Task: estimate the PBE+U result for Ba5MoV4O15 in Cmmm.
Answer: volume 13.1 Å³ per atom

Task: estimate the RPBE result for ScTaO4 in P-4m2 (remark: doubtful: it includes the strain energy of another functional's geometry).
Answer: formation energy -2.85 eV per atom

Q: What does HSE06 give for HfSnS4 in P-3m1?
A: The computed band gap is 1.72 eV.

Q: What does WC give for SnSi5C3Ge3 in P3m1 (-0.5% uniaxial strain parallel to [0001])?
A: The density of states within about 0.4 eV of the Fermi level is 0.124 states/eV per atom.

Q: What does AM05 give for Y2Sc2InN5 in R3m (-4.5% equibiaxial strain in (11-20))?
A: The mean electron effective mass is 0.30 electron masses.

Task: estimate the r2SCAN result for AlCu in P4/mmm (-0.75% uniaxial strain along [110]) (remark: doubtful: it relaxed to a cell whose proportions differ from the given one's by over 8%).
Answer: volume 13.0 Å³ per atom
Measurements on unstrained AlCu (C2/m) find a volume of 14.03 Å³/atom (diffraction).

Task: estimate the revPBE result for Sc2In3BN6 in Cm.
Answer: computed smallest direct gap 1.034 eV

Q: What does PBEsol0 give for TaN in I41md?
A: The computed band gap is 1.46 eV.
Experimentally, TaN (ε, hexagonal, P-62m) has a band gap of 0 eV (a metal, no gap).

Q: What does PBEsol give for LuGa3O6 in Cm?
A: The volume is 11.7 Å³ per atom.

Task: estimate the SevenNet-0 (machine-learned potential) result for CaZn2O3 in P3m1 (remark: without LO-TO splitting).
Answer: highest zone-center phonon frequency 557 cm⁻¹

Task: estimate the HSE03 result for ScInGa2O6 in P-3m1.
Answer: computed smallest direct gap 3.410 eV

Task: estimate the LDA result for WC-type VC.
Answer: volume 8.8 Å³ per atom
Experiment gives VC (Fm-3m) a volume of 9.14 Å³/atom (diffraction).

Q: What does r2SCAN give for GeIn2S2Te2 in I-4m2 (remark: doubtful: it includes the strain energy of another functional's geometry)?
A: The formation energy is -0.26 eV per atom.

Task: estimate the PBEsol result for In2NAs in P-4m2.
Answer: transverse speed of sound in a polycrystal 2.045 km/s and elastic Debye temperature 247.7 K

Q: What does r2SCAN give for Ge7Si in P3m1?
A: The computed smallest direct gap is 0.372 eV.

Task: estimate the vdW-DF-cx result for AuAg3Sn4 in Pmma.
Answer: density of states within about 0.4 eV of the Fermi level 0.361 states/eV per atom

Task: estimate the PBEsol result for IrCo3 in P-6m2 (-1% equibiaxial strain in (0001)).
Answer: density of states within about 0.2 eV of the Fermi level 1.217 states/eV per atom, mean Fermi velocity 2.681 10⁵ m/s, spin polarisation near the Fermi level -3.50 %, largest spin moment on one atom 1.655 μB, energy relative to the unstrained cell 4.411 meV/atom and mean in-plane stress, positive in tension -6.199 GPa

Task: estimate the PBEsol result for Sr2NbTiO6 in P4/mmm (-1% equibiaxial strain in (001)).
Answer: volume 12.2 Å³ per atom

Q: What does PBE give for CuPt-type InGaP2 (+1.5% equibiaxial strain in (0001))?
A: The hole mass (harmonic mean over directions) is 0.158 m_e, the energy relative to the unstrained cell is 4.411 meV/atom and the mean in-plane stress, positive in tension is 2.028 GPa.

Q: What does MACE-MPA-0 (machine-learned potential) give for InLiO in P4/mmm?
A: The shear modulus (Hill average) is 31.23 GPa, the Young's modulus (Hill average) is 81.80 GPa and the highest zone-centre vibration of the computed cell is 362.2 cm⁻¹.

Q: What does GW (G0W0 from PBE) give for Sc2AlN3 in P-3m1?
A: The computed band gap is 1.32 eV.

Task: estimate the PBEsol result for Cu2InGaO4 in P-3m1 (remark: without LO-TO splitting).
Answer: highest zone-center phonon frequency 723 cm⁻¹

Q: What does r2SCAN give for HfTiSi2C4 in P3m1 (-3% equibiaxial strain in (0001))?
A: The computed smallest direct gap is 1.207 eV.

Task: estimate the PET-OMAD-S (machine-learned potential) result for Al4Sb3As in P-43m.
Answer: volume 27.5 Å³ per atom

Task: estimate the SevenNet-l3i5 (machine-learned potential) result for ZnS in P63/mmc.
Answer: energy relative to the P63mc structure 301.9 meV/atom

Q: What does PBEsol give for InGa3Al2N6 in P3m1 (+2% equibiaxial strain in (11-20))?
A: The lattice constant a is 3.249 Å, the lattice constant c is 16.05 Å, the density is 5.314 g/cm³, the mean distance to the nearest neighbour is 1.955 Å, the shortest distance from In to its first shell of neighbours is 2.083 Å and the longest distance from In to its first shell of neighbours is 2.206 Å.

Task: estimate the LDA result for Gd2RuMnO6 in Fm-3m (remark: doubtful).
Answer: density of states within about 0.2 eV of the Fermi level 0.680 states/eV per atom and spin polarisation near the Fermi level -55.91 %

Task: estimate the r2SCAN result for Li2GeVO4 in Pmn21.
Answer: net magnetic moment 0.00 μB per atom

Q: What does B3LYP give for Sn2Si5Ge7 in Imm2 (Imm2-ordered, unlike-pair fraction 48%) (remark: doubtful: it includes the strain energy of another functional's geometry)?
A: The energy relative to the Imm2 order with 29% unlike pairs is -5.520 meV/atom.

Task: estimate the PBEsol result for B2 ScRu (+1% equibiaxial strain in (111)).
Answer: volume 16.1 Å³ per atom
Experiment gives unstrained ScRu (Pm-3m) a volume of 16.43 Å³/atom (diffraction).

Task: estimate the PBEsol result for orthorhombic perovskite KNbO3 (remark: doubtful: the cell may not be fully relaxed).
Answer: lowest optical phonon at the zone centre (negative if imaginary) -52.89 cm⁻¹, mean electronic relative permittivity 5.585 and long-wavelength refractive index (mean over directions) 2.363
As measured, it has an electronic permittivity of 4.69 and a refractive index of 2.3.

Task: estimate the r2SCAN result for Ga4P2AsSb in Amm2.
Answer: longitudinal speed of sound in a polycrystal 5.272 km/s, transverse speed of sound in a polycrystal 3.114 km/s and elastic Debye temperature 361.8 K